Calculated properties

| crystal | space group | case | method | result | experimental value |
|---|---|---|---|---|---|
| ilmenite lithium metaniobate | - | - | DFT-HSE06 | calculated density 4.415 g/cm3; mean NN distance 1.930 angstrom; cell parameter a 5.194 angstrom; c-axis lattice parameter 14.28 angstrom; minimum distance from Nb to any other atom 1.875 angstrom | a = 5.212, c = 14.356 Å (diffraction); LiNbO3 (trigonal, R3c): density 4.64 g/cm³ (X-ray density) |
| RuIr3Ga4 | Im-3m | - | DFT-r2SCAN | calculated density 14.46 g/cm3; mean NN distance 2.613 angstrom; cell parameter a 6.034 angstrom; mean bond length at the Ir site for 8-fold coordination 2.613 angstrom; mean bond length at the Ru site for 8-fold coordination 2.613 angstrom | - |
| BaLaCu2Sb2 | P-3m1 | - | DFT-r2SCAN | calculated density 6.640 g/cm3; mean NN distance 2.867 angstrom; cell parameter a 4.480 angstrom; c-axis lattice parameter 9.306 angstrom; ⟨d_NN⟩ (Cu site, 3-fold coordination) 2.598 angstrom | - |
| Ba4Zn3CdSn4 | Imm2 | - | DFT-r2SCAN | calculated density 5.683 g/cm3; mean NN distance 3.040 angstrom; cell parameter a 4.751 angstrom; b 19.88 angstrom; c-axis lattice parameter 8.246 angstrom; mean bond length at the Zn site for 3-fold coordination 2.726 angstrom | - |
| SrCa2NAs | P4/mmm, no. 123 | - | DFT-HSE06 | calculated density 3.702 g/cm3; mean NN distance 2.612 angstrom; cell parameter a 4.771 angstrom; c-axis lattice parameter 5.059 angstrom; ⟨d_NN⟩ (As site, 12-fold coordination) 3.442 angstrom | - |
| ruthenium monoaluminide | P4mm, no. 99 | - | DFT-r2SCAN | calculated density 7.885 g/cm3; mean NN distance 2.540 angstrom; cell parameter a 3.020 angstrom; c-axis lattice parameter 11.82 angstrom; ⟨d_NN⟩ (Ru site, 12-fold coordination) 2.733 angstrom | RuAl (CsCl type (B2), Pm-3m): density 7.87 g/cm³ (theoretical density) |
| Nb5W | C2/m | - | DFT-r2SCAN | calculated density 10.20 g/cm3; mean NN distance 2.808 angstrom; cell parameter a 10.40 angstrom; b 3.266 angstrom; c-axis lattice parameter 6.566 angstrom; conventional unit cell angle β 108.7 ° | - |
| LiMoOsAl | F-43m, no. 216 | -1.2% biaxial strain in the (001) plane | DFT-r2SCAN | calculated density 9.758 g/cm3; mean NN distance 2.606 angstrom; shortest Li–neighbor distance in the first coordination shell 2.606 angstrom; longest Li bond length in the first coordination shell 2.606 angstrom; lattice strain perpendicular to the (001) planes 1.367 % | - |
| FeSi2 | Fmmm | - | DFT-PBEsol | calculated density 5.158 g/cm3; mean NN distance 2.383 angstrom; cell parameter a 4.693 angstrom; b 7.837 angstrom; c-axis lattice parameter 7.843 angstrom; ⟨d_NN⟩ (Si site, 15-fold coordination) 2.740 angstrom | FeSi2 (Cmce): density 4.94 g/cm³ (298 K, X-ray density) |
| Sc2ZnTiO6 | R-3, no. 148 | - | DFT-r2SCAN | calculated density 4.425 g/cm3; mean NN distance 1.993 angstrom; cell parameter a 5.305 angstrom; c-axis lattice parameter 13.82 angstrom; ⟨d_NN⟩ (Sc site, 3-fold coordination) 2.034 angstrom | - |
| Sr2TiO4 | Pbam | - | DFT-r2SCAN | calculated density 4.940 g/cm3; mean NN distance 2.115 angstrom; cell parameter a 6.019 angstrom; b 9.858 angstrom; c-axis lattice parameter 3.253 angstrom; ⟨d_NN⟩ (Ti site, 6-fold coordination) 2.033 angstrom | Sr2TiO4 (I4/mmm): density 4.7 g/cm³ |
| La2Lu4CuAg | I4mm, no. 107 | - | DFT-r2SCAN | calculated density 8.649 g/cm3; mean NN distance 3.144 angstrom; cell parameter a 5.001 angstrom; c-axis lattice parameter 17.64 angstrom; mean bond length at the Cu site for 4-fold coordination 2.885 angstrom; mean bond length at the Ag site for 4-fold coordination 2.943 angstrom | - |
| Y2Sc4In2PN | I4/mmm, no. 139 | - | DFT-r2SCAN | calculated density 4.766 g/cm3; mean NN distance 2.493 angstrom; cell parameter a 6.649 angstrom; c-axis lattice parameter 9.965 angstrom; mean bond length at the N site for 6-fold coordination 2.263 angstrom; mean bond length at the P site for 6-fold coordination 2.532 angstrom | - |
| BaIrCoB2 | I-4m2, no. 119 | - | DFT-r2SCAN | calculated density 8.272 g/cm3; mean NN distance 2.315 angstrom; mean bond length at the Co site for 4-fold coordination 2.044 angstrom | - |
| In3PTe2 | I4/mmm | - | DFT-PBEsol | calculated density 6.699 g/cm3; mean NN distance 2.807 angstrom; cell parameter a 4.163 angstrom; c-axis lattice parameter 18.04 angstrom; ⟨d_NN⟩ (P site, 6-fold coordination) 2.845 angstrom | - |
| SrGa2Se2Te2 | Cccm | - | DFT-r2SCAN | calculated density 4.938 g/cm3; mean NN distance 2.620 angstrom; cell parameter a 6.570 angstrom; b 11.36 angstrom; c-axis lattice parameter 11.54 angstrom; ⟨d_NN⟩ (Sr site, 8-fold coordination) 3.397 angstrom | - |